First-principles data

the Hubbard-I limit (on PBEsol, with multiplets scaled as the lanthanides' are) predicts that uranium monosilicide (USi) (Imma, #74) has a f ion's valence in the Hubbard-I limit of 3 and an energy to bring an electron from the filled bands into the f shell, in the Hubbard-I limit of 3.1 eV.

the Hubbard-I limit (on PBEsol, with multiplets scaled to measurement) predicts that YEuO3 (P3m1, #156) has a f ion's valence in the Hubbard-I limit of 3 and an energy to bring an electron from the filled bands into the f shell, in the Hubbard-I limit of 3.3 eV.

the Hubbard-I limit (on PBEsol, with multiplets scaled to measurement) predicts that SmLiSe2 (R-3m, #166) has a f ion's valence in the Hubbard-I limit of 3 and an energy to bring an electron from the filled bands into the f shell, in the Hubbard-I limit of 2.2 eV.

the Hubbard-I limit (on PBEsol, with multiplets scaled to measurement) predicts that SnIn2Tm (P4/mmm, #123) has a f ion's valence in the Hubbard-I limit of 3 and an energy to bring an electron from the filled bands into the f shell, in the Hubbard-I limit of 1.2 eV.

the Hubbard-I limit (on PBEsol, with multiplets scaled to measurement) predicts that perovskite EuLiH3 has a f ion's valence in the Hubbard-I limit of 2.

the Hubbard-I limit (on PBEsol, with multiplets scaled to measurement) gives RbYbI3 (Pnma) a f ion's valence in the Hubbard-I limit of 2.

the Hubbard-I limit (on PBEsol, with multiplets scaled to measurement) gives ErAgS2 (I4_1md, #109) a f ion's valence in the Hubbard-I limit of 3 and an energy to bring an electron from the filled bands into the f shell, in the Hubbard-I limit of 3.7 eV.

the Hubbard-I limit (on PBEsol, with multiplets scaled to measurement) gives Eu3PI3 (P2_1/m, #11) a f ion's valence in the Hubbard-I limit of 2.

the Hubbard-I limit (on PBEsol, with multiplets scaled to measurement) gives Eu3LiN2 (R-3m, #166) a f ion's valence in the Hubbard-I limit of 3 and an energy to bring an electron from the filled bands into the f shell, in the Hubbard-I limit of 0.0 eV.

the Hubbard-I limit (on PBEsol, with multiplets scaled to measurement) predicts that EuSO4 (Cmcm) has a f ion's valence in the Hubbard-I limit of 2.

the Hubbard-I limit (on PBEsol, with multiplets scaled to measurement) predicts that Eu2NBr (P6_3/mmc, #194) has a f ion's valence in the Hubbard-I limit of 2.

the Hubbard-I limit (on PBEsol, with multiplets scaled as the lanthanides' are) predicts that Al4Au3U (P4/mmm, #123) has a f ion's valence in the Hubbard-I limit of 3 and an energy to bring an electron from the filled bands into the f shell, in the Hubbard-I limit of 3.7 eV.

the Hubbard-I limit (on PBEsol, with multiplets scaled to measurement) gives Sm2Mg3Os (P4/mmm) a f ion's valence in the Hubbard-I limit of 3 and an energy to bring an electron from the filled bands into the f shell, in the Hubbard-I limit of 1.3 eV.

the Hubbard-I limit (on PBEsol, with multiplets scaled to measurement) gives Rh2EuSb (Cmcm, #63) a f ion's valence in the Hubbard-I limit of 3 and an energy to bring an electron from the filled bands into the f shell, in the Hubbard-I limit of 0.1 eV.

the Hubbard-I limit (on PBEsol, with multiplets scaled to measurement) gives hexagonal ytterbium oxide a f ion's valence in the Hubbard-I limit of 3 and an energy to bring an electron from the filled bands into the f shell, in the Hubbard-I limit of 4.1 eV.

the Hubbard-I limit (on PBEsol, with multiplets scaled to measurement) gives Al2SmLa3 (Pmc2_1, #26) a f ion's valence in the Hubbard-I limit of 3 and an energy to bring an electron from the filled bands into the f shell, in the Hubbard-I limit of 0.7 eV.

the Hubbard-I limit (on PBEsol, with multiplets scaled as the lanthanides' are) gives NpSe3 (Pm-3n, #223) a f ion's valence in the Hubbard-I limit of 3 and an energy to bring an electron from the filled bands into the f shell, in the Hubbard-I limit of 4.0 eV.

the Hubbard-I limit (on PBEsol, with multiplets scaled to measurement) gives EuNaBO3 (C2/m, #12) a f ion's valence in the Hubbard-I limit of 2.

the Hubbard-I limit (on PBEsol, with multiplets scaled to measurement) gives IrNi3Eu2 (P6_3/mmc, #194) a f ion's valence in the Hubbard-I limit of 3 and an energy to bring an electron from the filled bands into the f shell, in the Hubbard-I limit of 0.2 eV.

the Hubbard-I limit (on PBEsol, with multiplets scaled as the lanthanides' are) predicts that CmPt (Pnma, #62) has a f ion's valence in the Hubbard-I limit of 3 and an energy to bring an electron from the filled bands into the f shell, in the Hubbard-I limit of 3.9 eV.

the Hubbard-I limit (on PBEsol, with multiplets scaled to measurement) gives Eu2Sr2Sb2O (I4/mmm, #139) a f ion's valence in the Hubbard-I limit of 2.

the Hubbard-I limit (on PBEsol, with multiplets scaled to measurement) gives Sm3Hg5 (Cmcm) a f ion's valence in the Hubbard-I limit of 3 and an energy to bring an electron from the filled bands into the f shell, in the Hubbard-I limit of 0.6 eV.

the Hubbard-I limit (on PBEsol, with multiplets scaled to measurement) predicts that Ba2EuO3 (R-3m) has a f ion's valence in the Hubbard-I limit of 2.

the Hubbard-I limit (on PBEsol, with multiplets scaled to measurement) predicts that InTm2 (P6_3/mmc, #194) has a f ion's valence in the Hubbard-I limit of 3 and an energy to bring an electron from the filled bands into the f shell, in the Hubbard-I limit of 1.3 eV.

the Hubbard-I limit (on PBEsol, with multiplets scaled to measurement) gives Ru2Mg11Tb3 (P4/mmm, #123) a f ion's valence in the Hubbard-I limit of 3 and an energy to bring an electron from the filled bands into the f shell, in the Hubbard-I limit of 3.8 eV.

the Hubbard-I limit (on PBEsol, with multiplets scaled to measurement) predicts that Bi2AuPr (P4/nmm, #129) has a f ion's valence in the Hubbard-I limit of 3 and an energy to bring an electron from the filled bands into the f shell, in the Hubbard-I limit of 2.2 eV.

the Hubbard-I limit (on PBEsol, with multiplets scaled to measurement) gives Eu2WO2N2 (I4/mmm) a f ion's valence in the Hubbard-I limit of 2.

the Hubbard-I limit (on PBEsol, with multiplets scaled to measurement) predicts that RhCoEu2N2 (Pmmm, #47) has a f ion's valence in the Hubbard-I limit of 3 and an energy to bring an electron from the filled bands into the f shell, in the Hubbard-I limit of 0.3 eV.

the Hubbard-I limit (on PBEsol, with multiplets scaled as the lanthanides' are) predicts that uranium tetraboride (UB4) (P4/mbm, #127) has a f ion's valence in the Hubbard-I limit of 3 and an energy to bring an electron from the filled bands into the f shell, in the Hubbard-I limit of 4.6 eV.

the Hubbard-I limit (on PBEsol, with multiplets scaled to measurement) gives Sm3CSb (Pm-3m, #221) a f ion's valence in the Hubbard-I limit of 3 and an energy to bring an electron from the filled bands into the f shell, in the Hubbard-I limit of 1.1 eV.

the Hubbard-I limit (on PBEsol, with multiplets scaled to measurement) gives NdLiS2 (Pm, #6) a f ion's valence in the Hubbard-I limit of 3 and an energy to bring an electron from the filled bands into the f shell, in the Hubbard-I limit of 3.7 eV.